Calculated properties

Within PBEsol, orthorhombic HfZrCrN3 (space group Imm2) (at 6 GPa) (remark: doubtful) is found to have a near-Fermi-level density of states (DOS, window half-width ≈ 0.2 eV) of 0.412 states/eV per atom.
hexagonal gadolinia (+2.4% uniaxial strain along [0001]) was studied in PBEsol+U, where its magnetic moment equals 2.8 Bohr magnetons per atom.
A nanosheet of magnesium aluminum hydride (MgAl2H8) was studied in LDA, where its calculated electronic band gap equals 4.4 eV.
tetragonal CaPbRu2O6 (space group I-42m) was studied in PBE, where its D_calc equals 7.443 g/cm³, its average nearest-neighbor distance ⟨d_NN⟩ equals 2.102 Å, its length of lattice vector a equals 5.506 Å, its unit cell dimension c equals 8.028 Å and its mean bond length between the Ca site and its 8 nearest neighbours equals 2.590 Å.
Within r²SCAN, orthorhombic TlCuMnO2 (space group Pnma) is found to have a highest spin moment of any atom of 4.120 Bohr magnetons.
Within MACE-MPA-0 (machine-learned potential), tetragonal K2PtF4 (space group I4/mmm) is found to have a cell volume per atom of 19 Å³/atom.
Within PBE, orthorhombic PTO (PbTiO3) (space group Amm2) (-3% biaxial strain in the (100) plane, other dimensions held) is found to have a strain energy E_s of 14.79 meV per atom and a half-trace of the in-plane stress tensor (compression negative) of -6.675 GPa.
defect chalcopyrite cadmium gallium telluride was studied in PBE+D3(BJ), where its cell volume per atom equals 31 Å³/atom. In the lab, CdGa2Te4 (I-4) shows a volume of 31.32 Å³/atom (diffraction).
WP2 (space group Pa-3) was studied in TPSS, where its near-Fermi-level density of states (DOS, window half-width ≈ 0.4 eV) equals 1.278 states/eV per atom.
tetragonal Sc3P2 (space group P4/m) was studied in PBE, where its length of lattice vector a equals 10.11 Å, its unit cell dimension c equals 3.762 Å, its D_calc equals 3.401 g/cm³, its average nearest-neighbor distance ⟨d_NN⟩ equals 2.621 Å, its shortest Sc nearest-neighbour distance equals 2.562 Å and its longest Sc bond length in the first coordination shell equals 3.056 Å.
Within PET-OMat-S (machine-learned potential), ZrSiGe2 (space group P3m1) is found to have a cell volume per atom of 25 Å³/atom.
Within PBE, rhombohedral Hg2PCl (space group R3m) is found to have a formation energy of -0.1 eV per atom.